Calculated properties

When CrO2Sr (P4/mmm, No. 123) is calculated with hybrid DFT (HSE06), the maximum spin magnetic moment on a single atom is 3.434 Bohr magnetons. We ran DFT (r2SCAN) on CNaO5Pu (P6_3/mmc, No. 194) (+3.6% equibiaxial strain in (11-20), other strain components zero) and found that its maximum spin magnetic moment on a single atom is 2.419 Bohr magnetons, its strain energy is 9.964 meV/atom and its average of the two in-plane principal stresses (tension taken as positive) is 3.136 GPa. When Pb2CoTeO6 (R-3) (+3.6% uniaxial strain along [0001], other dimensions held) is calculated with DFT (PBEsol), the maximum spin magnetic moment on a single atom is 2.547 Bohr magnetons, the strain energy is 10.24 meV/atom and the applied uniaxial stress (σ > 0 for tension) is 7.259 GPa. Experimentally, unstrained Pb2CoTeO6 (monoclinic ordered double perovskite, P21/c) has an ordered moment of 2.43 μB (for Co, 5 K, neutron powder diffraction). When α-oxygen (O) (P = 3 GPa) is calculated with DFT (LDA), the maximum spin magnetic moment on a single atom is 1.000 Bohr magnetons. When ScVB2O6 (R-3) is calculated with DFT (PBEsol), the maximum spin magnetic moment on a single atom is 1.517 Bohr magnetons. We ran DFT (PBEsol) on Ba2OsCoO6 (Fm-3m) (remark: not the ground state) and found that its maximum spin magnetic moment on a single atom is 2.568 Bohr magnetons, its Poisson's ratio (Hill) is 0.327, its longitudinal sound speed in the polycrystalline material is 5.342 km/s, its shear sound speed (polycrystalline) is 2.707 km/s and its Θ_D (elastic) is 387.6 K. We ran hybrid DFT (HSE06) on AgO6V2 (P-1, No. 2) (P = 4 GPa) (remark: doubtful: the run may have ended in a false, metastable or unconverged electronic or spin state) and found that its maximum spin magnetic moment on a single atom is 0.160 Bohr magnetons. When FeCu3C6N6 (P-31m) (-1.5% biaxial strain in the (11-20) plane, other dimensions held) is calculated with hybrid DFT (HSE06), the maximum spin magnetic moment on a single atom is 0.923 Bohr magnetons. When C12H24MnN6O2S4 (P2_1/c, No. 14) is calculated with PBEsol+SOC, the maximum spin magnetic moment on a single atom is 4.409 Bohr magnetons and the max. abs. orbital moment on a single atom is 0.002 Bohr magnetons. We ran DFT (PBEsol) on As2MnO6 (P-31m, No. 162) (spin spiral, turn angle 120°) and found that its maximum spin magnetic moment on a single atom is 4.477 Bohr magnetons and its relative total energy (ferromagnetic start = 0) is -15.25 meV per Mn atom. When BiGaNi2O6 (R3, No. 146) (under biaxial strain of -2.4% in the (11-20) plane) is calculated with DFT (r2SCAN), the maximum spin magnetic moment on a single atom is 1.505 Bohr magnetons, the strain energy is 10.19 meV/atom and the average of the two in-plane principal stresses (tension taken as positive) is -6.620 GPa. We ran MS1 on CsScMnCl6 (P312) (on the lattice of CsScMnBr6) and found that its maximum spin magnetic moment on a single atom is 4.594 Bohr magnetons.